cubic BaF$_2$ was studied in DFT-PBEsol (remark: doubtful), where its mass density equals 4.967 g/cm3. In the lab, it shows a density of 4.89 g/cm³ (printed as specific gravity). willemite-II Si$_3$N$_4$ (+3% axial strain in the [001] direction) was studied in DFT-PBE, where its mass density equals 3.379 g/cm3, its ⟨d$_{NN}$⟩ equals 1.758 angstrom, its min. N–1NN distance equals 1.757 angstrom, its longest N–neighbour distance in the first coordination sphere equals 1.765 angstrom and its average transverse strain equals -1.024 %. In experiments on unstrained Si3N4 (β, P63/m), the density is 3200 kg/m³, or 3.2 g/cm³. Within DFT-PBEsol, hexagonal delafossite CuScO$_2$ is found to have a mass density of 4.626 g/cm3, a ⟨d$_{NN}$⟩ of 1.890 angstrom, a lattice parameter along the a axis of 3.208 angstrom, a c-axis lattice parameter of 11.32 angstrom and an average of the 6 shortest interatomic distances from the Sc site of 2.111 angstrom. Experimentally, it has a = 3.223, c = 11.413 Å. Within DFT (LDA), HfWO4 (I-4m2) is found to have a mass density of 9.820 g/cm3, a ⟨d$_{NN}$⟩ of 2.000 angstrom, a lattice parameter along the a axis of 3.987 angstrom, a c-axis lattice parameter of 9.072 angstrom and an average of the 6 shortest interatomic distances from the W site of 2.015 angstrom. Mn$_2$NAs (P$\bar{6}$m2, No. 187) was studied in DFT-PBEsol, where its mass density equals 7.963 g/cm3, its ⟨d$_{NN}$⟩ equals 2.119 angstrom, its lattice parameter along the a axis equals 2.819 angstrom, its c-axis lattice parameter equals 6.026 angstrom and its average of the 6 shortest interatomic distances from the N site equals 2.006 angstrom. Within DFT-PBEsol, GeSb$_2$Se$_4$ (I$\bar{4}$m2, No. 119) is found to have a mass density of 5.928 g/cm3, a ⟨d$_{NN}$⟩ of 2.787 angstrom, a lattice parameter along the a axis of 5.641 angstrom, a c-axis lattice parameter of 11.13 angstrom and an average first-shell bond length around the Se site of 2.814 angstrom. V2Se5 (Cmmm) was studied in DFT-PBE, where its mass density equals 4.525 g/cm3, its ⟨d$_{NN}$⟩ equals 2.405 angstrom, its lattice parameter along the a axis equals 4.912 angstrom, its length of lattice vector b equals 15.54 angstrom, its c-axis lattice parameter equals 4.777 angstrom and its average of the 2 shortest interatomic distances from the Se site equals 2.430 angstrom. Within DFT-PBE, Li$_7$Ge$_2$ (Cmmm, No. 65) is found to have a mass density of 2.360 g/cm3, a ⟨d$_{NN}$⟩ of 2.603 angstrom, a lattice parameter along the a axis of 9.212 angstrom, a length of lattice vector b of 13.20 angstrom, a c-axis lattice parameter of 4.485 angstrom and an average of the 14 shortest interatomic distances from the Ge site of 2.866 angstrom. Measurements on it find a density of 2.25 g/cm³ and a = 9.24, b = 13.21, c = 4.63 Å (on the paper's own axes).